Calculated properties

mBEEF predicts that Ta4NbW5 in P4/mmm, no. 123 has a density of states within about 0.2 eV of the Fermi level of 0.631 states/eV per atom.
v2-sregTM gives VMnIrRh in Pmmm, no. 47 (remark: doubtful) a density of states within about 0.2 eV of the Fermi level of 0.808 states/eV per atom, a mean Fermi velocity of 4.131 10⁵ m/s, a spin polarisation near the Fermi level of -38.37 % and a largest spin moment on one atom of 2.432 μB.
HSE gives LiCa2RuO6 in I4/m, no. 87 (+1.6% axial strain in the [110] direction) (remark: doubtful: the cells may differ in a second way, such as a distortion that only some of them made, so their differences needn't come from the stated change) a computed band gap of 0.63 eV.
GGA-PBEsol gives La2MnZnAs2S2 in P-4m2, no. 115 a largest spin moment on one atom of 3.649 μB.
HSE06@PBE predicts that a freestanding sheet of Zr3TeSeS4 has a computed smallest direct gap of 2.175 eV.
SevenNet-l3i5+D3(BJ) (machine-learned potential) gives Mg2GeO4 in P-3m1 an elastic constant C44 of 62.82 GPa, a Poisson's ratio (Hill average) of 0.264, a longitudinal speed of sound in a polycrystal of 7.135 km/s, a transverse speed of sound in a polycrystal of 4.038 km/s and an elastic Debye temperature of 599.9 K. When Mg2GeO4 (olivine structure, Pnma) is measured, the longitudinal speed of sound is 7.31 km/s (polycrystal, bulk density 4.038 g/cm3) and the transverse speed of sound is 4.22 km/s (polycrystal, bulk density 3.97 g/cm3).
GGA-PBEsol gives Li5CuO2Te in P4/mmm, no. 123 a mean electron mass of 0.61 electron masses.
r²SCAN predicts that ZrTiO4 in R-3m, no. 166 has a computed band gap of 1.95 eV. When ZrTiO4 (alloy, Pbcn) is measured, the band gap is 3.65 eV (diffuse reflectance at room temperature).
r²SCAN predicts that NiPtTe10 in C2/m, no. 12 ((001) in-plane biaxial strain of +2%) has a volume of 30.3 Å³ per atom.
PET-MAD-S 1.6 (machine-learned potential) gives Hf5ZrSe8 in P1, no. 1 (+0.5% axial strain in the [001] direction) a volume of 22.1 Å³ per atom.
r²SCAN predicts that VFeCoGe in P4mm has a density of states within about 0.2 eV of the Fermi level of 0.390 states/eV per atom, a mean Fermi velocity of 3.175 10⁵ m/s, a spin polarisation near the Fermi level of 52.45 %, a shear modulus (Hill average) of 77.32 GPa, a Young's modulus (Hill average) of 198.6 GPa and an elastic constant C11 of 234.3 GPa.
GFN1-xTB (tight binding) gives PbNb6S16 in Amm2, no. 38 (pressurized to 2 GPa) (remark: doubtful: it relaxed to a cell whose proportions differ from the given one's by over 8%) a volume of 19.3 Å³ per atom.
GGA-PBEsol gives Cd3SeTe2 in C2/c, no. 15 an energy of formation of -0.32 eV per atom.
GGA-PBEsol gives Sn2HfGe3Se12 in P1, no. 1 a volume of 28.1 Å³ per atom.
LDA gives Y2IrPd3 in R-3m, no. 166 (remark: doubtful: it includes the strain energy of another functional's geometry) an energy of formation of -0.76 eV per atom.
r2SCAN-L gives YCu3P2 in P-3m1, no. 164 a computed band gap of 0.00 eV.
MN12-SX predicts that ScPtPd2 in P4/mmm, no. 123 has a density of states within about 0.2 eV of the Fermi level of 0.334 states/eV per atom and a mean Fermi velocity of 7.259 10⁵ m/s.
MS-B86bl gives ZrPt4S7Se3 in P3m1, no. 156 (remark: doubtful: the gap is so narrow that the bands may be crossed or inverted) a computed band gap of 0.03 eV.
HSE predicts that Al2SiO5 in Cmcm, no. 63 (lattice parameters set to Al2TiO5 values) has a computed band gap of 6.48 eV. As measured, unstrained Al2SiO5 (Pnma) has a band gap of 9.1 eV (single crystal, XPS valence edge plus core-level electron energy loss onset).
r²SCAN predicts that SnTe3 in P4/nmm, no. 129 has an elastic constant C33 of 44.62 GPa, an elastic constant C44 of 3.94 GPa and a Poisson's ratio (Hill average) of 0.376.
HLE16 gives HgB2C8N8 in P-3m1 (at 1 GPa) a mean electron mass of 1.48 electron masses.
r²SCAN predicts that ZnO ([11-20], [1-100] shear strain component = +2.25%) has a mean electron mass of 0.19 electron masses. When unstrained ZnO (wurtzite, P63mc) is measured, the electron mass is 0.24 m_e.
GGA-PBEsol gives BaMgAg2P2O8 in P-3, no. 147 a lowest optical phonon at the zone centre (negative if imaginary) of 54.63 cm⁻¹, a mean electronic relative permittivity of 3.575, a long-wavelength refractive index (mean over directions) of 1.891 and a birefringence (extraordinary less ordinary index) of -0.018.
OFR2 predicts that PdSi2 in I4/mmm has an energy of formation of 0.08 eV per atom.
PBEsol+U+SOC gives GdCuO2 in R-3m, no. 166 a net moment of 1.74 μB per atom.
HSE06@PBE gives Ge2N2O in Imm2, no. 44 ((100) in-plane biaxial strain of +2%) a computed band gap of 3.90 eV.
r2SCAN+D3(BJ) predicts that C9H5N in P-1 (remark: doubtful) has a mean electron mass of 2.09 electron masses.
TASK predicts that LiAlSiGeO6 in P2 (+1% biaxial strain in the (010) plane) has a mean electron mass of 0.61 electron masses.
r²SCAN gives PtS in Fm-3m a density of states within about 0.2 eV of the Fermi level of 0.453 states/eV per atom, a mean Fermi velocity of 11.12 10⁵ m/s and an energy relative to the P42/mmc structure of 497.5 meV/atom.
SCAN predicts that Ag3P11 in Cm, no. 8 ((001) in-plane biaxial strain of -4.5%) has a computed band gap of 0.86 eV.
GGA-PBEsol predicts that Cr6In6P2N in C2/m, no. 12 has a net moment of 0.32 μB per atom.
MACE-MPA-0 (machine-learned potential) predicts that NaGaGeSe4 in I-4, no. 82 has an energy of formation of -0.63 eV per atom.